DFT results

According to PET-MAD-S 1.6 (machine-learned potential), the vanadium aluminum indium carbide V<sub>4</sub>AlInC<sub>2</sub> (space group P-6m2, #187) (m/n superlattice, m = 1, n = 1) has a formation energy of -0.5 eV/atom.
According to PBEsol, Li<sub>2</sub>Se<sub>2</sub>AsPS<sub>2</sub> (space group Pm, #6) (m/n superlattice, m = 1, n = 1) has a volume of 19 Å³/atom.
At the PET-OMAD-S (machine-learned potential) level, the strontium silver zinc germanide Sr<sub>2</sub>Ag<sub>4</sub>ZnGe<sub>3</sub> (space group P-4m2, #115) shows a formation energy of -0.3 eV/atom.
According to PBEsol, Hf2Pd2Ni2ZnGa (space group P-4m2) (2 + 2 superlattice) has a density of states within about 0.4 eV of the Fermi level of 0.599 states/eV per atom.
At the LDA level, the Ti-Fe-Ir-Rh compound Ti<sub>4</sub>Fe<sub>2</sub>IrRh (space group P4/mmm, #123) (m/n superlattice, m = 1, n = 1) (remark: doubtful: it includes the strain energy of another functional's geometry) shows a formation energy of -0.6 eV/atom.
According to SevenNet-l3i5 (machine-learned potential), MnLi<sub>2</sub>Br<sub>2</sub>Cl<sub>2</sub> (space group Cmmm, #65) (m/n superlattice, m = 1, n = 1) has a formation energy of -1.4 eV/atom.
According to r2SCAN, MoCo3Ni4 (space group I4/mmm) has a formation energy of 0.0 eV/atom.
At the r2SCAN level, hcp Ta (space group P6<sub>3</sub>/mmc, #194) shows a volume of 19 Å³/atom. Experiment gives Ta (P-421m) a volume of 18.44 Å³/atom (295 K, diffraction).
At the SevenNet-l3i5 (machine-learned potential) level, the Fe-Co-Zn-Ga compound FeCo<sub>4</sub>ZnGa<sub>2</sub> (space group P4/mmm, #123) shows a formation energy of -0.2 eV/atom.
According to PBEsol, the Hf-Fe-Al compound HfFe<sub>2</sub>Al (space group Fm-3m, #225) has a density of 10.03 g/cm³, a mean distance to the nearest neighbour of 2.574 Å, a lattice constant a of 5.944 Å and a mean distance from Hf to its 8 nearest neighbours of 2.574 Å.
According to r2SCAN, Ga4Se4TeS (space group Pmm2) (2 + 2 superlattice) has a hole mass (harmonic mean over directions) of 0.555 m_e and a median energy of the optical transitions of 5.590 eV.
At the MACE-MPA-0 (machine-learned potential) level, the Y-Lu compound YLu (space group P-3m1, #164) (m/n superlattice, m = 2, n = 2) shows a bulk modulus of 50 GPa.
At the optB88-vdW level, the yttrium platinum lead germanide Y<sub>2</sub>Pt<sub>4</sub>PbGe (space group P-6m2, #187) (m/n superlattice, m = 2, n = 2) (remark: doubtful: it includes the strain energy of another functional's geometry) shows a formation energy of -0.9 eV/atom.
At the rev-vdW-DF2 level, Ga<sub>2</sub>SeS (space group P6<sub>3</sub>mc, #186) shows a formation energy of -0.6 eV/atom.
At the r2SCAN level, Na2Sr2ZnHgBi2 (space group P-4m2) (2 + 2 superlattice) shows a formation energy of -0.6 eV/atom.
At the PBEsol level, Ga<sub>6</sub>Ba<sub>2</sub>SiGe (space group Amm2, #38) (m/n superlattice, m = 1, n = 1) shows a formation energy of -0.4 eV/atom.